Computed values

## Mg2PI [R3m]
PBE+D3(BJ) results
remark: doubtful
total (electronic + ionic) dielectric constant: 9.5

## P4S5 [P21/m]
rev-vdW-DF2 results
theoretical band gap Eg: 2.07 eV

## GeSn5N8 [F-43m], +1.5% [001] uniaxial strain
r2SCAN meta-GGA results
remark: doubtful
hole effective mass (harmonic mean over directions): 0.773 mₑ

## HfSSe [P-3m1], P-3m1 atomic arrangement with 12% mixed pairs
r2SCAN meta-GGA results
remark: doubtful: it includes the strain energy of another functional's geometry
configurational energy relative to the ordered P3m1 structure containing 25% unlike pairs: -0.057 meV atom⁻¹

## KNaNiF4 [I4mm]
DFT (PBEsol) results
formation enthalpy: -2.25 eV/atom

## BaSrTi2O6 [Fm-3m], (001) plane strained biaxially by +2.4%
r2SCAN meta-GGA results
E(ε) − E(0): 14.64 meV atom⁻¹
⟨σ∥⟩ (tension positive): 7.821 GPa

## alpha-AlF3 [R-3c], +1% biaxial strain in the (0001) plane
DFT (PBEsol) results
volume per atom: 11.4 Å³/atom
measured: unstrained AlF3 (R-3c): volume = 10.90 Å³/atom (diffraction)

## SnGe [P63mc], +1.6% uniaxial strain along [11-20], other dimensions held
PET-OMat-S (machine-learned potential) results
lowest Γ-point phonon frequency excluding acoustic modes (imaginary reported as negative): 33.30 cm-1

## LaNdBi2 [R-3m], (0001) plane strained biaxially by +1.5%
DFT (PBE) results
volume per atom: 36.7 Å³/atom

## CdBiO2Cl [P21/m], +1% [001] uniaxial strain
MACE-MPA-0+D3(BJ) (machine-learned potential) results
volume per atom: 19.1 Å³/atom
measured: unstrained CdBiO2Cl (P21/m): volume = 18.65 Å³/atom (293 K, diffraction)

## HfIn3N4 [Pm-3m]
GFN1-xTB (tight binding) results
Voigt–Reuss–Hill shear modulus: 69.14 GPa
Hill Young's modulus EH: 173.8 GPa
elastic stiffness c11: 252.1 GPa
elastic stiffness c12: 52.86 GPa
elastic stiffness c44: 53.94 GPa

## Ag4V2O7 [P-3m1]
HSE06 hybrid DFT results
theoretical band gap Eg: 2.07 eV

## α-Ti
r2SCAN meta-GGA results
remark: doubtful
average band velocity magnitude at EF: 2.945 10⁵ m/s

## TaW6Mo [P2/m], (001) plane strained biaxially by +2%
DFT (PBEsol) results
volume per atom: 16.2 Å³/atom

## EuPt2Sn3 [Cmcm]
PBE+U results
theoretical k-mesh bandgap (can be wider than the actual bandgap, values under 0.1 eV given as 0): 0.00 eV

## In3P2Sb [I-4m2], at 4.5 GPa
PBE+D4 results
volume per atom: 26.8 Å³/atom

## RuCoPtSi6 [Imm2], (100) plane strained biaxially by -1%
DFT (PBE) results
longest center-to-vertex distance in the Ru coordination polyhedron: 2.454 Å
ε⊥ (normal to the (100) plane): 1.287 %

## Rb2SnCl6 [Fm-3m]
HSE06@PBE results
theoretical smallest direct gap: 3.713 eV
measured: optical gap = 4.42 eV (powder, diffuse reflectance)

## LuYSi2O7 [C2/c]
r2SCAN meta-GGA results
electron band mass: 0.51 mₑ

## WReS4 [Cm]
DFT (PBEsol) results
average DOS within approximately ±0.2 eV of the Fermi level: 0.453 states/eV per atom

## ZrTiN2 [R-3m]
PET-OMat-S (machine-learned potential) results
formation enthalpy: -1.75 eV/atom

## Hf2MoCN2 [P3m1], -1.5% biaxial (0001) strain at constant perpendicular cell length
r2SCAN meta-GGA results
theoretical band gap Eg: 0.00 eV

## Lu5Sn3 [P63/mcm]
PET-OMat-S (machine-learned potential) results
elastic stiffness c44: 45.60 GPa
ν (Hill average): 0.222
longitudinal sound speed in the polycrystalline material: 3.739 km s⁻¹
polycrystalline shear wave velocity: 2.235 km s⁻¹
θD from the mean sound velocity: 246.9 K

## PbSnO2Se [I4mm]
PBE+D3(BJ) results
average DOS within approximately ±0.2 eV of the Fermi level: 0.429 states/eV per atom

## 15R-ZnS [R3m], +6.75% shear strain between [11-20] and [1-100]
DFT (PBE) results
electron band mass: 0.17 mₑ
measured: unstrained ZnS (hexagonal (C6v)): electron mass = 0.28 m_e (single crystal)

## PbSiC2 [P3m1], (10-10) plane strained biaxially by -1%
DFT (PBE) results
c-axis length: 5.653 Å
crystallographic density Dx: 7.620 g/cm3
average nearest-neighbor distance: 1.975 Å
distance from lead to the closest atom in its first coordination shell: 2.185 Å
longest center-to-vertex distance in the Pb coordination polyhedron: 2.302 Å
ε⊥ (normal to the (10-10) plane): 0.461 %

## BiTaO4 [Cmc21], +1.5% [100] uniaxial strain
DFT-LDA results
theoretical band gap Eg: 2.39 eV
measured: unstrained BiTaO4 (phase not stated): band gap = 2.6 eV

## AlN [F-43m], +1.5% biaxial strain in the (111) plane
DFT (PBEsol) results
E(ε) − E(0): 6.893 meV atom⁻¹
⟨σ∥⟩ (tension positive): 6.995 GPa

## In2Ge2O7 [Fd-3m], +1% biaxial (110) strain at constant perpendicular cell length
r2SCAN meta-GGA results
E(ε) − E(0): 3.277 meV atom⁻¹
⟨σ∥⟩ (tension positive): 4.880 GPa

## Bi-II
SCAN results
remark: doubtful
average DOS within approximately ±0.4 eV of the Fermi level: 0.565 states/eV per atom

## Ga3AlN4 [Pm], P = 4 GPa
r2SCAN meta-GGA results
theoretical band gap Eg: 3.00 eV
measured: Ga3AlN4 (alloy, P63mc): band gap = 3.95 eV (film, 106 nm, 300 K, spectroscopic ellipsometry)

## HfTiO4 [I-4m2], +2.4% biaxial strain in the (001) plane, other dimensions held
GW (G₀W₀@PBE) results
theoretical band gap Eg: 3.84 eV
measured: HfTiO4 (orthorhombic, Pbcn): optical gap = 3.42 eV (film, annealed, indirect allowed transition, XPS Hf:Ti 0.38:0.62, optical absorption)